DFT results

Compound, Space group, Case, Functional, Remark, Result
La2BiN, P4/nmm, -, r2SCAN, -, D_calc 7.45 g cm⁻³; energy relative to the most stable decomposition products -45 meV atom⁻¹; cohesive energy per atom 5.23 eV per atom; electronic DOS g(EF) 0.06 per eV per atom
B2 zirconium cobalt, Pm3̄m, -, r2SCAN, -, maximum local moment m_max 1.50 Bohr magnetons; saturation magnetisation μ_0M_s 0.35 T; abs((N_↑ − N_↓)/(N_↑ + N_↓)) at EF 56 %; min(E_non-FM) − EFM 17 meV per magnetic atom
AgHg₂InTe₄, I4̄2m, (001) facet, r²SCAN+rVV10, -, electron affinity (semilocal DFT) 4.73 eV; IE (semilocal DFT) 4.88 eV
Sb₂SiZn, I4̄2d, (110) facet, r2SCAN, "on (110), O nearest to Si, H to Sb", r2SCAN E_act for surface dissociation of H₂O (gas-phase initial state) 0.10 eV; r2SCAN H₂O* dissociation barrier 0.78 eV; energy of the H₂O dissociation transition state with the r2SCAN functional 0.098 eV
SrAgGe2, Pnma, -, HSE06, -, computed band gap Eg 0.00 eV
Co2Si-type dinickel germanide, -, (100) facet, r2SCAN, "on (100), N next to Ge and Ni, H to Ni", NH₃ dissociated-state energy with the fragments next to each other (r2SCAN meta-GGA) -0.16 eV
VNiB, Pnma, "(210) surface, no spin", r2SCAN, -, WF 4.87 eV
LiTaTeO6, R3, -, r2SCAN, -, bulk modulus B 123 GPa
Ba₈CaF₃₂Ni₇, P1, -, r²SCAN+U, -, shear modulus G 28 GPa; Young's modulus of elasticity 74 GPa
InSe₃Y, Pnma, -, r²SCAN+rVV10, -, magnetic moment 0.00 μB per atom
CN₆O₂Rb, P1̄, -, r2SCAN, -, computed band gap Eg 3.30 eV
BaLu₂O₄, Pnma, pH: 7, "a Pourbaix diagram (r²SCAN, with tabulated energies of ions and oxides)", -, "ΔG_pbx (pH 7, 1.23 V) 0.44 eV per atom; fraction of non-O, non-H atoms dissolved or released as gas at pH 7 and 1.23 V 100 %; Pilling–Bedworth ratio for the O-containing solids formed at pH 7 and 1.23 V 0.0"
AlMn₂Pt₅, P4/mmm, -, r2SCAN, -, maximum local moment m_max 4.15 Bohr magnetons; saturation magnetisation μ_0M_s 0.02 T; abs((N_↑ − N_↓)/(N_↑ + N_↓)) at EF 8 %; min(E_non-FM) − EFM -72 meV per magnetic atom
KPZn, P6₃/mmc, elements: metals, r2SCAN, -, formation energy E_f of the most favorable swap defect between two different elements 3.56 eV
MoTeSe, P-3m1, -, HSE06+D3, -, magnetic moment 0.00 μB per atom
MgZn2-type Ag₂K, -, (101̄0) facet, "BEEF-vdW, on RPBE's structures", relaxed again to a volume 13% larger than its try's, O adsorption energy (BEEF-vdW) 0.33 eV; BEEF-vdW adsorption energy of OOH 2.38 eV; ΔE_O* − ΔE_OOH* (BEEF-vdW) -2.05 eV
Ag₁₆Cu₈MoP₇Se₃₂, P1, (001) facet, r2SCAN, -, E_surf 0.33 J m⁻²
BaO₈P₂Sr₂, R3̄m, -, HSE06, -, computed direct band gap 7.50 eV; computed electronic band gap Eg with SOC included 7.32 eV; D_calc 4.78 g cm⁻³; energy relative to the most stable decomposition products 13 meV atom⁻¹
KAg7(P2O7)4, C2, -, r2SCAN, -, maximum local moment m_max 0.45 Bohr magnetons; saturation magnetisation μ_0M_s 0.00 T
ZnHfN2, P3m1, -, DD-RSH-CAM with spin-orbit coupling, -, computed band gap Eg 3.56 eV
B₂FGdO₄, P2₁/c, -, r2SCAN, -, mean atomic volume 9.7 Å³/atom
CaGaP, P4/nmm, (110) facet, r2SCAN, -, E_surf 0.40 J m⁻²
GdHgSn₂, P4/mmm, -, r2SCAN, -, magnetic moment 0.00 μB per atom
Dy₂PdTb, Pnma, -, r2SCAN, 4f levels left out, computed band gap Eg 0.00 eV